{"compound": "trigonal Sc3BN", "space_group": "P3m1", "method": "PBEsol", "logarithmic mean energy of the phonons that couple [meV]": 18.8, "London penetration depth without defects [nm]": 95, "coherence length without defects [nm]": 124, "spread of the superconducting gap over the Fermi surface [%]": 62, "product of λ and the phonons' mean square energy [meV²]": 478}
{"compound": "orthorhombic SiHBr", "space_group": "Pmmn", "method": "r²SCAN+D4", "net magnetic moment [μB per atom]": 0.00}
{"compound": "orthorhombic AuNaTe", "space_group": "Cmcm", "method": "r²SCAN", "formation energy [eV per atom]": -0.61}
{"compound": "orthorhombic AuNa2", "space_group": "Fddd", "method": "r²SCAN", "net magnetic moment [μB per atom]": 0.00}
{"compound": "delta-AlO2H", "space_group": "Pmn2_1", "system": "gap: G0W0", "method": "the Bethe-Salpeter equation (on r²SCAN's bands)", "binding energy of the lowest singlet exciton by the Bethe-Salpeter equation [eV]": 0.536, "height of the first bright exciton above the lowest singlet [meV]": 0.000, "total oscillator strength of the first bright exciton [per nm³]": 1.78, "height of the lowest singlet exciton above the lowest triplet [meV]": 85.2}
{"compound": "rhombohedral Ti3N2H2", "space_group": "R-3m", "method": "linear response in PBEsol", "electron-phonon coupling λ": 0.37}
{"compound": "V2O5", "space_group": "P21/m", "method": "r²SCAN+rVV10", "formation energy [eV per atom]": -2.46, "experimental value": "V2O5 (Pmmn): formation enthalpy = -2.31 eV/atom (298 K)"}
{"compound": "tetragonal Y3Ge2S3", "space_group": "I4/mmm", "method": "r²SCAN+rVV10", "net magnetic moment [μB per atom]": 0.00}
{"compound": "defect chalcopyrite CdGa2Se4", "space_group": "I-4", "method": "r²SCAN", "density [g/cm³]": 5.16, "energy above competing phases [meV/atom]": -19, "cohesive energy [eV/atom]": 3.16, "experimental value": "density = 5.32 g/cm³ (defect chalcopyrite)"}
{"compound": "trigonal Sm2O2Se", "space_group": "P-3m1", "method": "r²SCAN", "density [g/cm³]": 7.31, "energy above competing phases [meV/atom]": -114}
{"compound": "orthorhombic Ca2BCF3", "space_group": "Cmce", "method": "r²SCAN+rVV10", "net magnetic moment [μB per atom]": 0.00}
{"compound": "orthorhombic Bi3CsS5", "space_group": "Pnma", "system": "treated as non-magnetic", "method": "r²SCAN+rVV10", "volume [Å³ per atom]": 28.9, "experimental value": "Bi3CsS5 (Pnma): volume = 28.82 Å³/atom (diffraction)"}
{"compound": "rhombohedral MgRb2GeCl6", "space_group": "R-3", "method": "r²SCAN+rVV10", "remark": "without LO-TO splitting", "highest zone-center phonon frequency [cm⁻¹]": 287}
{"compound": "tetragonal NbTlO3", "space_group": "P4mm", "method": "r²SCAN", "density [g/cm³]": 7.12, "energy above competing phases [meV/atom]": 38, "cohesive energy [eV/atom]": 5.68}
{"compound": "cubic ZnPd2Lu", "space_group": "Fm-3m", "method": "r²SCAN, for the best-conducting or the mean polarisation", "energy of the lowest plasmon for the best-conducting or the mean polarisation [eV]": 12.80}
{"compound": "Mg3Pd3GeSb2", "space_group": "Imm2", "system": "wavelength: 633, thickness: 10", "method": "PBEsol, for the best-conducting or the mean polarisation", "energy of the lowest plasmon for the best-conducting or the mean polarisation [eV]": 2.19}
{"compound": "orthorhombic In2Na5K5O8", "space_group": "Pmc2_1", "system": "temperature: 300", "method": "Boltzmann equation in PET-MAD, on a structure that the potential relaxed and DFT didn't", "mean lattice thermal conductivity at 300 K by the Boltzmann equation in a learned potential [W/(m K)]": 0.87, "lattice thermal conductivity in its best direction at 300 K by the Boltzmann equation in a learned potential [W/(m K)]": 1.06, "lattice thermal conductivity in its worst direction at 300 K by the Boltzmann equation in a learned potential [W/(m K)]": 0.63, "ratio of the best direction's lattice thermal conductivity to the worst's at 300 K by the Boltzmann equation in a learned potential": 1.69, "mean lattice thermal conductivity with one isotope of each element at 300 K by the Boltzmann equation in a learned potential [W/(m K)]": 0.87, "mean width of the phonons, as a share of their frequency, at 300 K by the Boltzmann equation in a learned potential [%]": 6.7}
{"compound": "hexagonal Y2CI", "space_group": "P6_3/mmc", "method": "PET-OMAD, quasi-harmonic to first order (on a structure that the potential relaxed and DFT didn't)", "mean linear thermal expansion at 300 K by a learned potential [10⁻⁶/K]": 14.0, "mean Grüneisen parameter at 300 K by a learned potential": 1.58, "thermal expansion along a at 300 K by a learned potential [10⁻⁶/K]": 11.8, "thermal expansion along b at 300 K by a learned potential [10⁻⁶/K]": 11.8, "thermal expansion along c at 300 K by a learned potential [10⁻⁶/K]": 18.3}
{"compound": "rhombohedral MgLa5", "space_group": "R32", "method": "PBEsol", "logarithmic mean energy of the phonons that couple [meV]": 6.3, "London penetration depth without defects [nm]": 123, "coherence length without defects [nm]": 25, "spread of the superconducting gap over the Fermi surface [%]": 21, "product of λ and the phonons' mean square energy [meV²]": 64}
{"compound": "tetragonal AgTi2H2", "space_group": "I4/mmm", "method": "PBE", "formation energy [eV per atom]": -0.29}
{"compound": "cubic Ti3Si", "space_group": "Pm-3n", "method": "LDA", "formation energy [eV per atom]": -0.51}
{"compound": "rhombohedral PbCdC2O6", "space_group": "R-3", "method": "DD-r²SCANH with spin-orbit coupling", "calculated band gap [eV]": 6.20}
{"compound": "rock-salt AgBr", "method": "r²SCAN+rVV10, averaged at 300 K", "mean hole mass [mₑ]": 0.66, "experimental value": "hole mass = 0.79 m_e (single crystal, polaron mass; one of two values from band anisotropy, cyclotron resonance)"}
{"compound": "orthorhombic TlAg2Sr", "space_group": "Pmma", "method": "r²SCAN", "volume [Å³ per atom]": 25.5}
{"compound": "hexagonal ScNaI3", "space_group": "P6_322", "method": "r²SCAN+rVV10", "volume [Å³ per atom]": 34.8}
{"compound": "Ra3Pb2Se2", "space_group": "R-3m", "method": "r²SCAN+rVV10", "density [g/cm³]": 7.53, "energy above competing phases [meV/atom]": 11, "cohesive energy [eV/atom]": 3.89, "states at Fermi level [per eV per atom]": 0.03}
{"compound": "defect chalcopyrite Al2HgS4", "method": "an optimally tuned hybrid (PBE-based, with a spin-orbit correction)", "calculated excess of the least direct gap over the band gap, by the optimally tuned hybrid [eV]": 0.09}
{"compound": "tetragonal WBaO4", "method": "r²SCAN, of the electrons alone, at long wavelengths", "refractive index": 1.807, "birefringence": 0.001, "experimental value": "refractive index = 1.84 (tetragonal, at 1064 nm)"}
{"compound": "monoclinic Ti2YO5F", "space_group": "Cm", "method": "HSE06", "calculated band gap [eV]": 4.98}
{"compound": "tetragonal Sn2Mg2Li", "space_group": "I4/mmm", "system": "wavelength: 300, thickness: 10", "method": "PBE, for the best-conducting or the mean polarisation", "energy of the lowest plasmon for the best-conducting or the mean polarisation [eV]": 12.17}
{"compound": "trigonal MoNb8C8", "space_group": "P-31m", "system": "wavelength: 633, thickness: 10", "method": "PBEsol", "least plasma energy over polarisations [eV]": 3.61, "ratio of the second-greatest to the greatest of the three principal plasma energies": 0.87, "reflectance at 633 nm [%]": 59, "plasmonic quality −ε1/ε2 at 633 nm": 0.23, "lightness L*": 79, "redness a*": 1}
{"compound": "Sc4CS3", "space_group": "Cmmm", "method": "r²SCAN", "resistivity at 300 K of a square wire 8 nm wide in r2SCAN [μΩ cm]": 45.2, "product of density and phonon-limited resistivity at 300 K [μΩ cm g/cm³]": 96.1}